1. sodium bismuth disulfide (NaBiS2) in R-3m, biaxially strained by +0.8% in the (0001) plane: PW91 (remark: doubtful) hole effective mass (harmonic mean over directions) 0.808 mₑ
2. MnFeNi2 in Pmmm: RPBE DOS near EF (about ±0.2 eV) 0.813 states/eV per atom, DOS spin polarization near EF -47.98 %, largest single-site spin moment (m_max) 3.283 Bohr magnetons
3. In3Na5O4 in Cm: DFT (PBEsol) calculated E_gap 0.0 eV
4. Ni3Ag3Al2 in Pmm2, biaxially strained by +1% in the (001) plane: PET-OMat-S (machine-learned potential) cell volume per atom 14 Å³ per atom
5. BaCaZr2O6 in P4/mmm, on the lattice of BaSrZr2O6: MACE-MPA-0 (machine-learned potential) lowest Γ-point phonon frequency excluding acoustic modes (imaginary reported as negative) -140.6 cm-1
6. PtCoPd in I4mm, keeping the FeCoPd lattice: DFT (PBE) mean distance to the closest neighbouring atom 2.508 angstrom, mean bond length between the Pt site and its 4 nearest neighbours 2.508 angstrom
7. VCo4Ni3Si4 in Pm: r2SCAN meta-GGA DOS near EF (about ±0.4 eV) 0.777 states/eV per atom
8. B3NP2 in Imm2, biaxially strained by +2% in the (100) plane: HSE06@PBE calculated Eg (direct) 1.713 eV
9. Gd3Ir4Cd8 in Fm-3m: PBE+U largest single-site spin moment (m_max) 6.950 Bohr magnetons
10. ZrTi3Si8 in Pmm2: RPBE formation energy -0.5 eV atom⁻¹
11. indium orthoniobate (InNbO4) in P2/c: r2SCAN meta-GGA mean bond length between the In site and its 6 nearest neighbours 2.172 angstrom
12. Nb2Se3Te in P3m1, at 4 GPa: rev-vdW-DF2 cell volume per atom 22 Å³ per atom
13. TaNbO5 in Pm: DFT (PBE) unit-cell parameter a 3.868 angstrom, lattice constant b 3.878 angstrom, unit-cell edge length c 6.827 angstrom, volumetric mass density 5.967 g/cm^3, mean distance to the closest neighbouring atom 1.929 angstrom
14. HfZrSe4 in I-4m2: DFT (PBEsol) (remark: doubtful) Voigt–Reuss–Hill shear modulus 34.84 GPa, VRH Young's modulus 84.44 GPa, c11 198.4 GPa, c12 24.73 GPa, c13 12.89 GPa, c33 45.35 GPa
15. Au3CuSn4 in P2/m: r2SCAN meta-GGA d_min(Sn–first shell) 2.754 angstrom, distance from tin to the furthest atom in its first coordination sphere 2.970 angstrom
16. CuAlCl2Br2 in Cm, +2% axial strain in the [010] direction: DFT-LDA (remark: doubtful) hole effective mass (harmonic mean over directions) 2.401 mₑ
17. In3GaSe2S2 in R3m, biaxially strained by +2.4% in the (0001) plane: r2SCAN+D3(BJ) cell volume per atom 27 Å³ per atom
18. half-Heusler ScPdSb: DFT (PBEsol) calculated E_gap 0.3 eV [observed: band gap 0.23 eV]
19. α-Si3N4 in P31c, +1% biaxial strain in the (0001) plane: PBE+D3(BJ) electron effective mass m* 0.73 mₑ [observed: Si3N4 (amorphous): electron mass 0.5 m_e (film, approximate value)]
20. Y3GaC in Pm-3m: r2SCAN meta-GGA (remark: doubtful) DOS near EF (about ±0.2 eV) 0.119 states/eV per atom
21. CaMg2Bi2 in P-3m1, -0.5% axial strain in the [1-100] direction: GW (G₀W₀@PBEsol) calculated Eg (direct) 1.056 eV
22. delafossite copper indium oxide, biaxially strained by +2.25% in the (11-20) plane: DFT (PBEsol) strain perpendicular to the (11-20) plane -2.160 %
23. HfZrO4 in P-4m2, +3% uniaxial strain along [110]: DFT (PBEsol) (remark: doubtful) static dielectric constant κ 131 [observed: Hf0.5Zr0.5O2 (alloy): static permittivity 61 (10 nm film, 1 kHz, zero bias, oxygen-deficient (0.1 s ozone dose), mixed orthorhombic/tetragonal, small-signal capacitance)]
24. tungsten mononitride (WN) in P63mc, biaxially strained by -1.2% in the (0001) plane: DFT (PBE) DOS near EF (about ±0.2 eV) 0.675 states/eV per atom, ⟨vF⟩ 3.984 10⁵ m/s, strain energy 5.047 meV atom⁻¹, mean in-plane stress σ∥ (positive = tensile) -5.560 GPa